Computed values

1. SmRu2Ge2 (I4/mmm): r2SCAN ΔH_f -0.7 eV atom⁻¹
2. La3Fe4Si2B2I (I-4m2, tetragonal): r2SCAN (remark: the magnetic order is undecided) total magnetic moment per atom 0.6 Bohr magnetons per atom
3. I-copper tungsten sulfide (I-42m, tetragonal): r2SCAN ion-clamped dielectric constant (r²SCAN) 6.32
4. Ag2BeSiSe4 (I-4, tetragonal): r²SCAN, averaged at 300 K, over all directions average effective mass of holes 1.07 mₑ
5. YGe6Te2 (R-3m): r2SCAN atomic volume 27 A^3/atom
6. TiNbC2 (R-3m, rhombohedral): r2SCAN bulk elastic modulus 287 GPa
7. CuHgPS4 (1 0 0) (Pna2_1, orthorhombic): r2SCAN surface energy γ 0.1 J/m²
8. SrLa3Al4O12 (P4/mmm, tetragonal): r2SCAN calculated E_g 0.0 eV
9. CaAl2Si2-type BaCd2As2 (P-3m1, trigonal): HSE06 calculated E_g 1.0 eV; vs observed: band gap = 0.4 eV (CaAl2Si2-type trigonal, ceramic, four-probe electrical resistivity versus temperature)
10. Mo31Rh5Al4 (P4/mmm, tetragonal): r2SCAN density ρ 9.83 g/cm³, formation energy with respect to competing phases 45 meV atom⁻¹, E_coh 5.60 eV atom⁻¹, density of states at the Fermi energy 0.59 per eV per atom
11. Ti9Fe4Ir3Bi2 (0 0 1) (P4mm, tetragonal): r2SCAN (remark: on the Bi side of (001), next to Fe) E_a(H2(g) dissociative adsorption, r2SCAN) 0.5 eV, r2SCAN saddle-point energy for H2 dissociation 0.50 eV
12. K6FeSb5S12 (C2, monoclinic): r²SCAN+rVV10 ΔH_f -0.9 eV atom⁻¹